Calculated properties

1. Co6GeSi (space group Fm-3m, #225): PBEsol+DMFT largest paramagnetic-state d-shell local moment at long times 0.578 μ_B, largest equal-time local magnetic moment of any d shell 1.524 μ_B, QP mass enhancement 1.988
2. N6Ta4TiV (space group P-6, #174): MACE-MPA-0 (machine-learned potential) lowest optical phonon frequency at Γ (imaginary shown as negative) 72.44 cm^-1
3. cadmium metastannate (space group R3c, #161): PET-OMAD-S (machine-learned potential) K0 160 GPa; vs observed: CdSnO3 (phase not stated): bulk modulus 185 GPa
4. RuCo2NiSi8 (space group P4/mmm), +3% biaxial strain in the (001) plane: HSE06 calculated band gap 0.0 eV
5. wolframite-type magnesium tungstate (space group P2/c, #13), +2% biaxial strain in the (001) plane: SCAN+rVV10 mean atomic volume 11 Å3/atom; vs observed: unstrained MgWO4 (P2/c): volume 11.00 Å³/atom (diffraction)
6. HgP2 (space group Pna2_1, #33), +0.75% uniaxial strain along [001]: r2SCAN+D4+SOC E(ε) − E(0) 0.280 meV/atom, uniaxial stress (+ tensile, − compressive) 0.534 GPa
7. Sr2AgZn (space group P4/mmm): SG4 mean atomic volume 29 Å3/atom
8. rubidium hexachlorotitanate (space group R-3, #148), on the lattice of Rb2ZrCl6: HSE06 calculated direct band gap 3.662 eV